First-principles data

## In2NiO5 (Cmcm, no. 63)
r2SCAN+U results
volume: 11 Å^3/atom

## Zr2Hf6C (P-3m1, no. 164)
r²SCAN results
volume: 21 Å^3/atom

## CdOI2 (Pc, no. 7), spin-unpolarized
r2SCAN+rVV10 results
volume: 29 Å^3/atom

## ZnBaSb2O5 (Pbcm, no. 57)
r²SCAN results
volume: 20 Å^3/atom

## NbScF7 (Fmmm, no. 69)
r2SCAN+rVV10 results
volume: 16 Å^3/atom

## Y3ScO12H12 (Pm, no. 6)
vdW-DF3-opt2 results
volume: 8 Å^3/atom

## TiZr2O6 (Pbcn, no. 60)
r²SCAN results
volume: 11 Å^3/atom

## Zr4Ca3As3 (Cmmm, no. 65)
r²SCAN results
volume: 25 Å^3/atom

## WVN3 (Pmc2_1, no. 26)
r2SCAN+rVV10 results
volume: 10 Å^3/atom

## Ni2IrO5 (P21/c)
r2SCAN+U results
volume: 10 Å^3/atom

## Ac2CuFeO6 (I4/m)
r2SCAN+U results
volume: 12 Å^3/atom

## BaGa2GeTe5 (P-1)
r²SCAN results
volume: 36 Å^3/atom

## CrBaSb (P4/nmm, no. 129)
r2SCAN+rVV10 results
volume: 30 Å^3/atom

## Mo4Al2O9 (P-3c1, no. 165)
r2SCAN+U results
volume: 11 Å^3/atom

## Bi2O3 (P3_1, no. 144), spin-unpolarized
r²SCAN results
volume: 17 Å^3/atom
observed: Bi2O3 (P-421c): volume = 16.91 Å³/atom (diffraction)

## GaLu3C (Pm-3m, no. 221)
PBEsol results
volume: 20 Å^3/atom